Simulation summary

We ran GGA-PBE on CoRh in P3m1 and found that its calculated band-gap energy is 0.00 eV.
When Mo3SSe4Te in Cm is calculated with PBE+D3(BJ), the calculated band-gap energy is 0.70 eV.
Experimentally, Si0.5Ge0.5 (alloy, amorphous) has an optical gap of 1.43 eV (film, hydrogenated a-Si,Ge:H, about 50 at.% Ge, magnetron sputtered, Tauc plot). We ran GW (G₀W₀@PBE) on zinc-blende SiGe in No. 216 ((001) plane strained biaxially by +0.8%) and found that its calculated band-gap energy is 0.88 eV.
When H₂TeO₄ in No. 19 (-2.25% (001) biaxial strain, out-of-plane dimension fixed) is calculated with PBEsol+D3(BJ), the calculated band-gap energy is 1.74 eV.
When Ca₂CdSb in No. 38 (cell parameters taken from Ca₂GaSb) is calculated with LAK, the calculated band-gap energy is 0.00 eV.
Experiment gives MgCr2O4 (Fd-3m) a band gap of 3.47 eV (nanostructure, UV-vis absorbance). When MgCr2O4 in Fd-3m (on the lattice of MgTi2O4) is calculated with HSE, the calculated band-gap energy is 4.30 eV.
Experiment gives unstrained KO3Cl (P21/m) a band gap of 8.0 eV (reflection and photoemission yield spectra). We ran GGA-PBEsol on monoclinic KO₃Cl (+2.25% [100]/[010] shear strain) and found that its calculated band-gap energy is 5.43 eV.
We ran GGA-PBE on GeSn2N4 in Pm and found that its calculated band-gap energy is 0.27 eV.
Experimentally, MgSnN2 (alloy, Fm-3m) has a band gap of 2.3 eV. When MgSnN2 in R3m is calculated with HSE, the calculated band-gap energy is 0.61 eV.
We ran GGA-PBEsol on TlAlSe₂ in No. 140 and found that its calculated band-gap energy is 0.34 eV.
In experiments on unstrained CaF2 (fluorite, Fm-3m), the band gap is 12.0 eV. When CaF₂ in No. 225 ((111) plane strained biaxially by -1%) is calculated with HSE06@PBE, the calculated band-gap energy is 9.89 eV.
In experiments on unstrained CdI2 (phase not stated), the band gap is 3.5 eV. We ran r2SCAN+rVV10 on 6H-CdI₂ in No. 164 ((0001) plane strained biaxially by +1.5%) and found that its calculated band-gap energy is 2.55 eV.